DFT results

Crystal & Space group & measured & Theory & Average volume per atom [Å³/atom] \\
\hline
β-CuBr & P6_3mc & volume 23.77 Å³/atom (diffraction) & GFN1-xTB (tight binding) & 24.5 \\
rhombohedral Pt1 S6 Se2 Sn3 & R-3m & - & PET-OMat-S (machine-learned potential) & 24.6 \\
monoclinic Co1 Mo2 S4 & C2/m & volume 15.82 Å³/atom (diffraction) & PET-OMat-S (machine-learned potential) & 15.3 \\
monoclinic Cu1 Li1 O2 & C2/m & - & SevenNet-l3i5 (machine-learned potential) & 9.8 \\